Simulation summary

Formula; Symmetry; experimental value; Functional; Remark; Result
Sr₅Mn₃O₁₂F; P6₃/m; -; r²SCAN+U; -; "pressure coefficient dω/dp of the highest optical phonon 5.5 cm-1/GPa; Grueneisen coefficient of the highest-lying vibrational mode 0.49; lowest mode gamma of vibrations at 50 cm-1 or higher -3.6; bulk modulus 77 GPa"
TiOCl; Pmmn; bulk modulus = 31 GPa (orthorhombic layered oxyhalide, ambient-pressure phase, 300 K, synchrotron x-ray powder diffraction); r²SCAN+U+rVV10; -; "pressure coefficient dω/dp of the highest optical phonon 8.0 cm-1/GPa; Grueneisen coefficient of the highest-lying vibrational mode 0.40; lowest mode gamma of vibrations at 50 cm-1 or higher -0.6; bulk modulus 30 GPa"
zeta-Mn₂N; Pbcn; -; r²SCAN; "In frozen waves, with the same functional and other k-points, the mode nearest to the one at 492 cm⁻¹ lies at 472, so that frequency is doubtful; In frozen waves, with the same functional and other k-points, the mode nearest to the one at 493 cm⁻¹ lies at 472, so that frequency is doubtful; In frozen waves, with the same functional and other k-points, the mode nearest to the one at 504 cm⁻¹ lies at 472, so that frequency is doubtful; In frozen waves, with the same functional and other k-points, the mode nearest to the one at 513 cm⁻¹ lies at 538, so that frequency is doubtful"; "pressure coefficient dω/dp of the highest optical phonon 6.2 cm-1/GPa; Grueneisen coefficient of the highest-lying vibrational mode 1.28; lowest mode gamma of vibrations at 50 cm-1 or higher 0.8; bulk modulus 110 GPa"
KCrO2; R-3m; -; r²SCAN+U; -; "pressure coefficient dω/dp of the highest optical phonon 4.5 cm-1/GPa; Grueneisen coefficient of the highest-lying vibrational mode 1.04; lowest mode gamma of vibrations at 50 cm-1 or higher 0.91; bulk modulus 129 GPa"
BaCu₂SnS₄; P3₁21; -; r²SCAN; -; "pressure coefficient dω/dp of the highest optical phonon 7.8 cm-1/GPa; Grueneisen coefficient of the highest-lying vibrational mode 1.29; lowest mode gamma of vibrations at 50 cm-1 or higher -0.5; bulk modulus 59 GPa"
beta-Ga₂Se₃; Cc; bulk modulus = 51 GPa (powder, high-pressure X-ray diffraction); r²SCAN; -; "pressure coefficient dω/dp of the highest optical phonon 4.3 cm-1/GPa; Grueneisen coefficient of the highest-lying vibrational mode 0.52; lowest mode gamma of vibrations at 50 cm-1 or higher 0.0; bulk modulus 34 GPa"
stannite Ag₂CdGeSe₄; -; -; r²SCAN+rVV10; -; "pressure coefficient dω/dp of the highest optical phonon 5.9 cm-1/GPa; Grueneisen coefficient of the highest-lying vibrational mode 1.23; lowest mode gamma of vibrations at 50 cm-1 or higher -0.6; bulk modulus 56 GPa"
chalcopyrite CdGeAs₂; -; bulk modulus = 70 GPa; r²SCAN+rVV10; -; "pressure coefficient dω/dp of the highest optical phonon 5.9 cm-1/GPa; Grueneisen coefficient of the highest-lying vibrational mode 1.42; lowest mode gamma of vibrations at 50 cm-1 or higher -0.1; bulk modulus 64 GPa"
layered perovskite Sr₂RuO₄; -; -; r²SCAN; -; "pressure coefficient dω/dp of the highest optical phonon 11.0 cm-1/GPa; Grueneisen coefficient of the highest-lying vibrational mode 2.54; lowest mode gamma of vibrations at 50 cm-1 or higher 0.67; bulk modulus 145 GPa"
alpha-Cu₃V₂O₈; P-1; bulk modulus = 52 GPa (high-pressure synchrotron X-ray diffraction); r²SCAN; -; "pressure coefficient dω/dp of the highest optical phonon 4.0 cm-1/GPa; Grueneisen coefficient of the highest-lying vibrational mode 0.21; bulk modulus 48 GPa"
Ti₃Si; P4₂/n; -; r²SCAN; -; "pressure coefficient dω/dp of the highest optical phonon 4.7 cm-1/GPa; Grueneisen coefficient of the highest-lying vibrational mode 1.56; lowest mode gamma of vibrations at 50 cm-1 or higher -0.1; bulk modulus 132 GPa"
hexagonal Y₂O₃; P-3m1; Y2O3 (Ia-3): bulk modulus = 146 GPa (powder, equation of state); r²SCAN; -; "pressure coefficient dω/dp of the highest optical phonon 4.2 cm-1/GPa; Grueneisen coefficient of the highest-lying vibrational mode 1.24; lowest mode gamma of vibrations at 50 cm-1 or higher 0.8; bulk modulus 147 GPa"
Nb₃Bi; Pm-3n; -; r²SCAN; -; "pressure coefficient dω/dp of the highest optical phonon 3.5 cm-1/GPa; Grueneisen coefficient of the highest-lying vibrational mode 2.83; lowest mode gamma of vibrations at 50 cm-1 or higher 1.4; bulk modulus 168 GPa"
AgCu₂SbS₄; I-42m; -; r²SCAN; -; "pressure coefficient dω/dp of the highest optical phonon 7.1 cm-1/GPa; Grueneisen coefficient of the highest-lying vibrational mode 1.50; lowest mode gamma of vibrations at 50 cm-1 or higher 0.0; bulk modulus 70 GPa"
HoCoGe; Pnma; -; r²SCAN; -; "pressure coefficient dω/dp of the highest optical phonon 4.8 cm-1/GPa; Grueneisen coefficient of the highest-lying vibrational mode 1.87; lowest mode gamma of vibrations at 50 cm-1 or higher 0.4; bulk modulus 86 GPa"
L12 FePd₃; -; bulk modulus = 183 GPa (atomically ordered cubic (Cu3Au type), high-pressure powder neutron diffraction); r²SCAN; -; "pressure coefficient dω/dp of the highest optical phonon 2.8 cm-1/GPa; Grueneisen coefficient of the highest-lying vibrational mode 2.41; lowest mode gamma of vibrations at 50 cm-1 or higher 2.41; bulk modulus 187 GPa"
GdAg₂In; Fm-3m; -; r²SCAN; -; "pressure coefficient dω/dp of the highest optical phonon 3.0 cm-1/GPa; Grueneisen coefficient of the highest-lying vibrational mode 1.90; lowest mode gamma of vibrations at 50 cm-1 or higher 1.9; bulk modulus 82 GPa"
Y₂O₂(SeO₄); I4₁/acd; -; r²SCAN; -; "pressure coefficient dω/dp of the highest optical phonon 3.6 cm-1/GPa; Grueneisen coefficient of the highest-lying vibrational mode 0.49; lowest mode gamma of vibrations at 50 cm-1 or higher 0.13; bulk modulus 126 GPa"
InTaS2; P-6m2; -; r²SCAN; -; "pressure coefficient dω/dp of the highest optical phonon 5.6 cm-1/GPa; Grueneisen coefficient of the highest-lying vibrational mode 0.81; lowest mode gamma of vibrations at 50 cm-1 or higher 0.54; bulk modulus 57 GPa"
Sc₃SnO; Pm-3m; -; r²SCAN; -; "pressure coefficient dω/dp of the highest optical phonon 9.8 cm-1/GPa; Grueneisen coefficient of the highest-lying vibrational mode 2.42; lowest mode gamma of vibrations at 50 cm-1 or higher 0.73; bulk modulus 108 GPa"
IrGe; Pnma; -; r²SCAN; -; "pressure coefficient dω/dp of the highest optical phonon 1.7 cm-1/GPa; Grueneisen coefficient of the highest-lying vibrational mode 1.17; lowest mode gamma of vibrations at 50 cm-1 or higher 1.15; bulk modulus 181 GPa"
Ta₄CN; C2/m; -; r²SCAN; -; "pressure coefficient dω/dp of the highest optical phonon 3.0 cm-1/GPa; Grueneisen coefficient of the highest-lying vibrational mode 1.26; lowest mode gamma of vibrations at 50 cm-1 or higher 1.0; bulk modulus 280 GPa"
ZrPdSi; Pnma; -; r²SCAN; -; "pressure coefficient dω/dp of the highest optical phonon 3.7 cm-1/GPa; Grueneisen coefficient of the highest-lying vibrational mode 1.76; lowest mode gamma of vibrations at 50 cm-1 or higher 1.48; bulk modulus 171 GPa"
Ge2Sb2S5; P-3m1; -; r²SCAN+rVV10; -; "pressure coefficient dω/dp of the highest optical phonon 6.5 cm-1/GPa; Grueneisen coefficient of the highest-lying vibrational mode 0.51; lowest mode gamma of vibrations at 50 cm-1 or higher -0.89; bulk modulus 24 GPa"